DFT results

Within r2SCAN meta-GGA, SrCaSnPbTe4 (P2/m, No. 10) (+1% strain applied along the [010] axis) is found to have a V/N of 34.9 A^3/atom.

IrCuZn6 (Pmm2, No. 25) was studied in HISS, where its V/N equals 13.7 A^3/atom.

Within optB88-vdW, ordered InAs0.2Sb0.8 (R3m, No. 160) ((0001) in-plane biaxial strain of +4.5%) is found to have a V/N of 37.4 A^3/atom.

CuHg2GaSe3S (Cm, No. 8) (ordered Cm structure with 50% unlike-atom pairs) was studied in DFT (PBEsol), where its V/N equals 24.2 A^3/atom.

Within HSE06 hybrid DFT, MnAgGa2Te4 (I-42m) is found to have a V/N of 32.0 A^3/atom.

In the lab, MnPd (P4/mmm) shows a volume of 14.84 Å³/atom (diffraction). Within DFT (PBEsol), L10 MnPd (P4/mmm) (remark: not the ground state) is found to have a V/N of 14.5 A^3/atom.

Within r²SCAN+D3(BJ), C4H20Cl6Ir2O6 (P-1, No. 2) is found to have a V/N of 10.9 A^3/atom.

stannite-type copper zinc germanium sulfide was studied in N12, where its V/N equals 18.2 A^3/atom.